Se2TeZn3 (C222); PET-OMAD-S+D3(BJ) (machine-learned potential); lowest optical phonon frequency at Γ (imaginary shown as negative): 52.94 cm^-1; isotropic average of the lattice thermal conductivity tensor at 300 K: 10.42 W/m-K; mean phonon thermal conductivity κ_ph at 300 K, excluding phonon-isotope scattering: 10.80 W/m-K
OSb2Sr4 (I4mm); HSE06; m_e*: 0.23 m_0
CHf2N2Nb (I4/mmm); HSE06; D(E) averaged from about 0.2 eV below to about 0.2 eV above E_F: 0.235 states/eV per atom
orthorhombic lanthanum gallate (Pnma), +1.2% [100]/[010] shear strain; BEEF-vdW; ΔE vs. the undeformed cell: 0.536 meV atom⁻¹; τ: 1.153 GPa
LaYIrPd (F-43m); vdW-DF-C09 (remark: doubtful: it includes the strain energy of another functional's geometry); E_form: -0.74 eV per atom
AlAsB3P3 (Amm2), pressure: 1.5 GPa; HSE06; average volume per atom: 14.1 Å^3/atom
BaF6MnZn (P312); HSE06; maximum site-projected spin moment: 4.465 Bohr magnetons
AsIn4N2P (P-42m); HSE06; theoretical VBM–CBM gap: 0.00 eV
BaCuZn2 (R-3m); PBEsol; lowest optical phonon frequency at Γ (imaginary shown as negative): 55.59 cm^-1
AcHgIO6 (P312), -3% biaxial strain parallel to (0001); r2SCAN; ΔE vs. the undeformed cell: 19.16 meV atom⁻¹; average in-plane stress (tensile positive): -6.539 GPa
copper germanium sulfide (Cu2GeS3) (Cmc2_1); MGGAC (remark: doubtful); direction-averaged hole mass m_h (harmonic mean): 0.531 m_0
CaCu3Si (I4mm); r2SCAN; average volume per atom: 16.2 Å^3/atom
Cu5Rh (P2/m); LDA; average volume per atom: 11.3 Å^3/atom
As2In7Sb5 (R3m), -1.5% [11-20] uniaxial strain; PBEsol (remark: without LO-TO splitting); maximum zone-center phonon frequency (no LO-TO splitting): 204 cm^-1
Na2Sb2Th (P-3m1); PBEsol+D4+SOC; incompressibility: 40 GPa
O12WY6 (R-3); r2SCAN; average volume per atom: 13.5 Å^3/atom [experiment: volume = 13.45 Å³/atom (diffraction)]